First-principles data

Within DFT (r2SCAN), Ti3Co2Ga3 (P-62m) is found to have a mean atomic volume of 14.2 Å³ per atom.

As measured, CdHgO2 (C2/m) has a volume of 15.04 Å³/atom (diffraction). CdHgO2 (C2/m, monoclinic) was studied in DFT (r2SCAN), where its mean atomic volume equals 16.2 Å³ per atom.

Cd2HgTe3 (I-4m2, tetragonal) was studied in r2SCAN+rVV10, where its mean atomic volume equals 34.6 Å³ per atom.

Within r2SCAN+rVV10, Ba4As3 (I-43d, cubic) is found to have a mean atomic volume of 34.8 Å³ per atom.

BaLa5Te8 (I-4) was studied in r2SCAN+rVV10, where its mean atomic volume equals 33.2 Å³ per atom.

In the lab, SnZn5La2 (Cmcm) shows a volume of 21.76 Å³/atom (200 K, diffraction). Within r2SCAN+rVV10, SnZn5La2 (Cmcm, orthorhombic) is found to have a mean atomic volume of 21.3 Å³ per atom.

Within r2SCAN+rVV10, Cu17Sn2 (R-3m) is found to have a mean atomic volume of 12.9 Å³ per atom.

Within r2SCAN+rVV10, La2Te5 (Cmcm) is found to have a mean atomic volume of 32.1 Å³ per atom.

TiMn15Ni16 (Fm-3m) was studied in DFT (r2SCAN), where its mean atomic volume equals 12.5 Å³ per atom.

Sn2GaLa5 (I4/mcm, tetragonal) was studied in r2SCAN+rVV10, where its mean atomic volume equals 32.0 Å³ per atom.

Within r2SCAN+rVV10, UNaF6 (Fm-3m, cubic) is found to have a mean atomic volume of 20.2 Å³ per atom.

Within DFT (r2SCAN), Cu2NiSc8 (C2/m, monoclinic) is found to have a mean atomic volume of 20.1 Å³ per atom.